DFT results

MACE-MPA-0 (machine-learned potential) run on Nb2CuNaO6 (R3) finished: B_0 = 128 GPa
MACE-MPA-0 (machine-learned potential) run on Sn2GdKO6 (P4/mmm) finished: B_0 = 152 GPa
LDA run on wurtzite InP (P63mc) finished: B_0 = 71 GPa [expt.: InP (F-43m): bulk modulus 71 GPa (from measured elastic constants)]
PBEsol run on Ge3Hf3N8 (R-3m) finished: B_0 = 217 GPa
PET-OMat-S (machine-learned potential) run on NiCdO2 (R-3m) finished: B_0 = 157 GPa
SevenNet-0 (machine-learned potential) run on ordered Cd0.5Zn0.5O (R3m) finished: B_0 = 107 GPa
SevenNet-l3i5 (machine-learned potential) run on NiCo2Fe (P4/mmm) finished: B_0 = 462 GPa
PBEsol run on face-centered cubic Li finished: B_0 = 14 GPa [expt.: Li (bcc, Im-3m): bulk modulus 12.1 GPa (single crystal, from stiffness constants)]
LAK run on Ru (Fm-3m) finished: B_0 = 279 GPa [expt.: Ru (hcp, P63/mmc): bulk modulus 320.8 GPa]
r2SCAN run on NiSi2 (I4/mmm) finished: B_0 = 146 GPa
MACE-MPA-0 (machine-learned potential) run on LaNaS2 (R-3m), pressure: 4.5 GPa finished: B_0 = 54 GPa
MACE-MPA-0 (machine-learned potential) run on Mn3PO7 (R3m) finished: B_0 = 118 GPa
PET-MAD-S 1.6+D3(BJ) (machine-learned potential) run on zinc-blende GeC (F-43m) finished: B_0 = 184 GPa
vdW-DF-C09 run on B2 AgMg finished: B_0 = 77 GPa [expt.: bulk modulus 66.2 GPa (single crystal, 250 K, adiabatic)]
WC run on ordered Ta0.25Nb0.75 (Fm-3m) finished: B_0 = 193 GPa
r2SCAN+rVV10 run on B2 TiCo finished: B_0 = 165 GPa [expt.: bulk modulus 154 GPa]
LDA run on wurtzite AlAs (P63mc) finished: B_0 = 75 GPa [expt.: AlAs (zincblende, F-43m): bulk modulus 77.9 GPa]
PBEsol run on NiPt2Re (P4/mmm) finished: B_0 = 308 GPa
MACE-MPA-0 (machine-learned potential) run on AsSe (Fm-3m) finished: B_0 = 69 GPa
PBEsol run on ordered Cd0.25Zn0.75Se (P-43m) finished: B_0 = 61 GPa
MACE-MPA-0 (machine-learned potential) run on BeGeBi2 (R3m) finished: B_0 = 46 GPa
PET-MAD-S 1.6 (machine-learned potential) run on V2LiNaO4 (P-3m1), constrained to the NaLiNb2O4 lattice finished: B_0 = 78 GPa
PET-MAD-S 1.6 (machine-learned potential) run on MoTaN2 (C2/m) finished: B_0 = 276 GPa
PBEsol run on HgBaF4 (R-3m) finished: B_0 = 77 GPa
rev-vdW-DF2 run on MoSeTe (P63mc) finished: B_0 = 46 GPa
MACE-MPA-0 (machine-learned potential) run on TiNbN2 (Pmm2) finished: B_0 = 331 GPa
rVV10 run on L12 PtNi3 (Pm-3m) finished: B_0 = 194 GPa
LDA run on Cu2O (Pn-3m) finished: B_0 = 147 GPa [expt.: bulk modulus 112 GPa (cuprite, simple cubic, quoted earlier experiment)]
GFN1-xTB (tight binding) run on B4P3N (P-43m) finished: B_0 = 196 GPa
PET-MAD-S 1.6 (machine-learned potential) run on Cu2CaBaSi2 (Pmm2) finished: B_0 = 58 GPa
PET-OMAD-S (machine-learned potential) run on rock-salt VN (Fm-3m) finished: B_0 = 321 GPa [expt.: VN (B1, Fm-3m): bulk modulus 268 GPa (film on MgO substrate)]
PBE run on ordered InP0.5Sb0.5 (P-4m2) finished: B_0 = 46 GPa